First-principles data

Q: What does r²SCAN give for VMoCoAgZnSi (P1)?
A: The maximum local magnetic moment is 1.39 μ_B and the energetic preference for ferromagnetism over the lowest-lying alternative ordering is -7 meV per magnetic atom.

Task: estimate the r2SCAN+U result for LuFeO3 (R3c).
Answer: maximum local magnetic moment 3.91 μ_B, volume magnetization μ<sub>0M</sub> 0.00 T and energetic preference for ferromagnetism over the lowest-lying alternative ordering -181 meV per magnetic atom
Experiment gives LuFeO3 (P63cm) an ordered moment of 2.84 μB (for Fe, 6 K, neutron diffraction). Experiment gives LuFeO3 (Pnma) a saturation magnetisation of 0.0119 T (orthoferrite, weak net moment).

Q: What does r2SCAN+U give for SrErCuFeO5 (P4mm) (remark: 4f moments left out)?
A: The maximum local magnetic moment is 3.72 μ_B, the volume magnetization μ<sub>0M</sub> is 0.00 T and the energetic preference for ferromagnetism over the lowest-lying alternative ordering is -128 meV per magnetic atom.

Task: estimate the r²SCAN result for Sr<sub>2</sub>CoTeSe<sub>5</sub> (I-4m2).
Answer: maximum local magnetic moment 2.05 μ_B, volume magnetization μ<sub>0M</sub> 0.00 T, magnitude of the spin polarisation of the Fermi-level density of states 0.00 % and energetic preference for ferromagnetism over the lowest-lying alternative ordering -131 meV per magnetic atom

Task: estimate the r2SCAN+U result for YTiO3 (P-1).
Answer: maximum local magnetic moment 0.68 μ_B, volume magnetization μ<sub>0M</sub> 0.00 T and energetic preference for ferromagnetism over the lowest-lying alternative ordering -16.9 meV per magnetic atom
When YTiO3 (Pnma) is measured, the ordered moment is 0.753 μB (for Ti, 2 K, neutron powder diffraction) and the saturation moment per atom is 0.166 μB (single crystal).

Q: What does r2SCAN+U give for NiGeRuO<sub>5</sub> (I4/mmm)?
A: The maximum local magnetic moment is 1.66 μ_B, the volume magnetization μ<sub>0M</sub> is 0.00 T and the energetic preference for ferromagnetism over the lowest-lying alternative ordering is -9 meV per magnetic atom.

Task: estimate the r²SCAN result for GeRu2O6 (Pbcn).
Answer: maximum local magnetic moment 1.01 μ_B, volume magnetization μ<sub>0M</sub> 0.00 T and energetic preference for ferromagnetism over the lowest-lying alternative ordering -80 meV per magnetic atom

Task: estimate the r2SCAN+U result for ScVF<sub>6</sub> (Fm-3m).
Answer: maximum local magnetic moment 1.54 μ_B, volume magnetization μ<sub>0M</sub> 0.00 T and energetic preference for ferromagnetism over the lowest-lying alternative ordering -1 meV per magnetic atom

Q: What does r2SCAN+U give for LiMn<sub>4</sub>O<sub>8</sub> (Cm)?
A: The maximum local magnetic moment is 3.34 μ_B, the volume magnetization μ<sub>0M</sub> is 0.00 T and the energetic preference for ferromagnetism over the lowest-lying alternative ordering is -9 meV per magnetic atom.

Q: What does r2SCAN+U give for Nb<sub>2</sub>VO<sub>5</sub> (Cc)?
A: The maximum local magnetic moment is 1.93 μ_B, the volume magnetization μ<sub>0M</sub> is 0.00 T and the energetic preference for ferromagnetism over the lowest-lying alternative ordering is -62 meV per magnetic atom.

Task: estimate the r²SCAN result for Cu<sub>2</sub>ZrGeO<sub>6</sub> (C2/c).
Answer: maximum local magnetic moment 0.58 μ_B, volume magnetization μ<sub>0M</sub> 0.00 T and energetic preference for ferromagnetism over the lowest-lying alternative ordering -57.9 meV per magnetic atom

Task: estimate the r2SCAN+U+rVV10 result for wurtzite CoO.
Answer: maximum local magnetic moment 2.45 μ_B, volume magnetization μ<sub>0M</sub> 0.00 T and energetic preference for ferromagnetism over the lowest-lying alternative ordering -58.8 meV per magnetic atom
Experiment gives CoO (Fm-3m) an ordered moment of 3.8 μB (for Co, bulk).

Task: estimate the r2SCAN+U result for Cu<sub>2</sub>Ni<sub>5</sub>O<sub>8</sub> (P4/mnc).
Answer: maximum local magnetic moment 1.66 μ_B, volume magnetization μ<sub>0M</sub> 0.00 T and energetic preference for ferromagnetism over the lowest-lying alternative ordering -87 meV per magnetic atom

Q: What does r2SCAN+rVV10 give for Al2MoSe4 (P63/mmc) (remark: the magnetic order is undecided)?
A: The maximum local magnetic moment is 1.54 μ_B, the volume magnetization μ<sub>0M</sub> is 0.00 T and the energetic preference for ferromagnetism over the lowest-lying alternative ordering is 0.0 meV per magnetic atom.

Task: estimate the r2SCAN+U result for NiCr<sub>3</sub>O<sub>6</sub> (P-1).
Answer: maximum local magnetic moment 2.39 μ_B, volume magnetization μ<sub>0M</sub> 0.00 T and energetic preference for ferromagnetism over the lowest-lying alternative ordering -26 meV per magnetic atom

Q: What does r²SCAN give for Cr2CoNi2Be20Al5 (I-4m2)?
A: The maximum local magnetic moment is 2.34 μ_B, the volume magnetization μ<sub>0M</sub> is 0.19 T, the magnitude of the spin polarisation of the Fermi-level density of states is 57 % and the energetic preference for ferromagnetism over the lowest-lying alternative ordering is 6 meV per magnetic atom.

Q: What does r2SCAN+U give for CuMgCoO<sub>3</sub> (C2)?
A: The maximum local magnetic moment is 2.55 μ_B, the volume magnetization μ<sub>0M</sub> is 0.00 T and the energetic preference for ferromagnetism over the lowest-lying alternative ordering is -11 meV per magnetic atom.

Task: estimate the r²SCAN result for Hf<sub>2</sub>VN<sub>4</sub> (Pnma).
Answer: maximum local magnetic moment 0.65 μ_B, volume magnetization μ<sub>0M</sub> 0.00 T and energetic preference for ferromagnetism over the lowest-lying alternative ordering -43 meV per magnetic atom

Q: What does r²SCAN give for Na<sub>2</sub>YBe<sub>2</sub>Ni<sub>7</sub>Al<sub>12</sub>O<sub>36</sub> (Pm) (remark: the magnetic order is undecided)?
A: The maximum local magnetic moment is 1.97 μ_B, the volume magnetization μ<sub>0M</sub> is 0.06 T and the energetic preference for ferromagnetism over the lowest-lying alternative ordering is 0.0 meV per magnetic atom.

Task: estimate the r2SCAN+U result for Ru<sub>2</sub>VO<sub>6</sub> (P4<sub>2</sub>/mnm) (remark: the magnetic order is undecided).
Answer: maximum local magnetic moment 0.93 μ_B, volume magnetization μ<sub>0M</sub> 0.13 T, magnitude of the spin polarisation of the Fermi-level density of states 69 % and energetic preference for ferromagnetism over the lowest-lying alternative ordering -97.4 meV per magnetic atom

Task: estimate the r²SCAN result for HfMnGe (Pnma).
Answer: maximum local magnetic moment 3.31 μ_B, volume magnetization μ<sub>0M</sub> 0.00 T, magnitude of the spin polarisation of the Fermi-level density of states 0.00 % and energetic preference for ferromagnetism over the lowest-lying alternative ordering -34 meV per magnetic atom

Q: What does r²SCAN give for Mn<sub>2</sub>AlGe<sub>2</sub> (P4/mmm)?
A: The maximum local magnetic moment is 3.40 μ_B, the volume magnetization μ<sub>0M</sub> is 0.00 T, the magnitude of the spin polarisation of the Fermi-level density of states is 0.00 % and the energetic preference for ferromagnetism over the lowest-lying alternative ordering is -87 meV per magnetic atom.

Task: estimate the r2SCAN+U result for CuO (Pbam).
Answer: maximum local magnetic moment 0.64 μ_B, volume magnetization μ<sub>0M</sub> 0.00 T and energetic preference for ferromagnetism over the lowest-lying alternative ordering -51 meV per magnetic atom
In the lab, CuO (monoclinic, C2/c) shows an ordered moment of 0.6 μB (for Cu).

Q: What does r²SCAN give for Ba2CaMnSe4 (Pnma)?
A: The maximum local magnetic moment is 4.10 μ_B, the volume magnetization μ<sub>0M</sub> is 0.00 T and the energetic preference for ferromagnetism over the lowest-lying alternative ordering is -59 meV per magnetic atom.